N12 gives In₂AlBAs₄ (Amm2, no. 38) (biaxially strained by +1.5% in the (001) plane) (remark: without LO-TO splitting) a top zone-centre optical mode of 517 cm-1.
PET-OMat-S (machine-learned potential) gives Pb4Hg3S6Se (R3m) (at 1 GPa) (remark: without LO-TO splitting) a top zone-centre optical mode of 259 cm-1.
CHGNet 0.3.0 (machine-learned potential) predicts that CrTiSi₃C₅ (P3m1, no. 156) (biaxially strained by +0.5% in the (0001) plane) (remark: without LO-TO splitting) has a top zone-centre optical mode of 785 cm-1.
HSE06 hybrid DFT predicts that Ba2RhVO6 (Fm-3m) (remark: without LO-TO splitting) has a top zone-centre optical mode of 757 cm-1.
r2SCAN meta-GGA predicts that Ag₂Sb₂O₇ (C2/m, no. 12) (remark: without LO-TO splitting) has a top zone-centre optical mode of 810 cm-1.
SevenNet-l3i5 (machine-learned potential) gives Na5HBr3F (Cm) (remark: without LO-TO splitting) a top zone-centre optical mode of 701 cm-1.
GFN1-xTB (tight binding) predicts that In₂GaP₃ (P3m1, no. 156) (remark: without LO-TO splitting) has a top zone-centre optical mode of 368 cm-1.
DFT (PBEsol) gives Mg2Cd3S5 (R-3m) (+1% biaxial strain in the (10-10) plane) (remark: without LO-TO splitting) a top zone-centre optical mode of 353 cm-1.
r2SCAN meta-GGA predicts that RuPt₃Ni₂ (P3m1, no. 156) (at the lattice parameters of RuCo₃Ni₂) (remark: without LO-TO splitting) has a top zone-centre optical mode of 376 cm-1.
r2SCAN meta-GGA predicts that Ca₄AsSeSCl (I4̄m2, no. 119) (under uniaxial strain of -1% in the [100] direction) (remark: without LO-TO splitting) has a top zone-centre optical mode of 231 cm-1.
DFT-LDA predicts that NaH₂N (P4̄2₁m, no. 113) (biaxially strained by -0.5% in the (001) plane) (remark: without LO-TO splitting) has a top zone-centre optical mode of 3218 cm-1. As measured, unstrained NaH2N (Fddd) has a highest zone-centre phonon of 3261 cm⁻¹ (powder, 295 K, Raman spectroscopy).
r2SCAN meta-GGA gives YGaCO (R3̄m, no. 166) (under uniaxial strain of -1.5% in the [11̄00] direction) (remark: without LO-TO splitting) a top zone-centre optical mode of 666 cm-1.
PET-OMAD-S (machine-learned potential) gives Hf₃TaN (Pm3̄m, no. 221) (remark: without LO-TO splitting) a top zone-centre optical mode of 545 cm-1.
DFT (PBEsol) predicts that ScGaAlN₃ (I4mm, no. 107) (remark: without LO-TO splitting) has a top zone-centre optical mode of 711 cm-1.
DFT (PBEsol) predicts that Ba₂LuAuO₆ (Fm3̄m, no. 225) (remark: without LO-TO splitting) has a top zone-centre optical mode of 708 cm-1.
SevenNet-0 (machine-learned potential) predicts that LaFCl₂ (C2/c, no. 15) (at the lattice parameters of TbFCl₂) (remark: without LO-TO splitting) has a top zone-centre optical mode of 483 cm-1.